DFT results

## rhombohedral Li2ScTaRh4 [R-3m, no. 166]
PET-OMat-S (machine-learned potential) results
elastic tensor component C44: 47.13 GPa

## TlLuTe2 [R-3m]
PBE results
E_form: -1.00 eV atom⁻¹

## orthorhombic CdHgZnTe3 [Imm2, no. 44]
Stillinger-Weber (force field) results
volume per atom: 31.9 Å³ per atom

## Ga2NAs [Pm]
PBEsol results
E_form: -0.16 eV atom⁻¹

## CaNiH3 [Pm-3m]
r2SCAN results
average DOS within approximately ±0.2 eV of the Fermi level: 0.168 states/eV per atom

## Mg3ZnO4 [P2/m]
SevenNet-0 (machine-learned potential) results
bulk modulus B: 148 GPa

## tetragonal strontium tungstate (SrWO4) [I4_1/amd, no. 141]
PET-MAD-S 1.6 (machine-learned potential) results
volume per atom: 16.9 Å³ per atom

## tetragonal TiNbO4 [I-4m2, no. 119], [110] axis strained uniaxially by -1.6%
WC results
calculated E_gap: 0.00 eV

## trigonal Mg2ZnO3 [P-3m1, no. 164], (0001) in-plane biaxial strain of +2%
GW (G0W0 from PBE) results
calculated min. direct gap: 5.399 eV

## monoclinic ordered Hf0.25Ti0.75O2 [C2/m, no. 12], ε = +3% along [010], all other strain components zero
GFN1-xTB (tight binding) results
hole effective mass (harmonic mean over directions): 0.810 mₑ
E(ε) − E(0): 7.613 meV/atom
applied uniaxial stress (σ > 0 for tension): 7.962 GPa

## ZrTiCu2 [P4mm]
PBEsol results
remark: doubtful
average DOS within approximately ±0.4 eV of the Fermi level: 1.119 states/eV per atom

## orthorhombic Sr2OsO2S2 [Imm2, no. 44]
vdW-DF-C09 results
volume per atom: 18.1 Å³ per atom

## PbCd4S5 [C2/m]
SevenNet-l3i5 (machine-learned potential) results
bulk modulus B: 66 GPa

## alpha-gallium oxide [R-3c, no. 167]
HSE06 results
calculated E_gap: 4.10 eV
measured: band gap = 5.1 eV (α, corundum)

## trigonal TlCdFeF6 [P-31c, no. 163]
PBE+U results
calculated E_CBM − E_VBM over the mesh k-points only (may exceed the true Eg, taken as 0 if below 0.1 eV): 2.73 eV

## Cd2HgZn2S5 [Cm]
PET-MAD-S 1.6 (machine-learned potential) results
volume per atom: 23.0 Å³ per atom

## Sn5S4Se [I4/mmm]
PET-OMat-S (machine-learned potential) results
lowest zone-centre optic mode frequency (negative when imaginary): -57.09 cm^-1

## L12 TiZn3, at the lattice parameters of VZn3
PBE results
average DOS within approximately ±0.2 eV of the Fermi level: 0.754 states/eV per atom
average band velocity magnitude at EF: 3.692 10⁵ m/s
highest spin magnetic moment among all atomic sites: 0.000 Bohr magnetons

## TiMoS4 [P-6m2], -1.5% uniaxial strain along [1-100], other dimensions held
optB88-vdW results
remark: doubtful
average DOS within approximately ±0.2 eV of the Fermi level: 0.167 states/eV per atom

## corundum-type chromia, (0001) in-plane biaxial strain of -1%
CHGNet 0.3.0 (machine-learned potential) results
volume per atom: 10.2 Å³ per atom
measured: unstrained Cr2O3 (R-3c): volume = 9.66 Å³/atom (diffraction)

## rhombohedral ZrNbCN [R3m, no. 160]
rSCAN results
average DOS within approximately ±0.2 eV of the Fermi level: 0.325 states/eV per atom
average band velocity magnitude at EF: 6.685 10⁵ m/s

## rhombohedral Cd2AsCl [R3m, no. 160]
PBE results
remark: without LO-TO splitting
ω_max(Γ): 196 cm^-1

## tetragonal Pb3S2Se [I4/mmm, no. 139], (001) in-plane biaxial strain of +1.6%
PBE results
lattice strain perpendicular to the (001) planes: -0.387 %

## cubic zirconium diselenide (ZrSe2) [Fm-3m, no. 225]
r²SCAN+D3(BJ) results
calculated E_gap: 0.00 eV
measured: ZrSe2 (P-3m1): band gap = 1.18 eV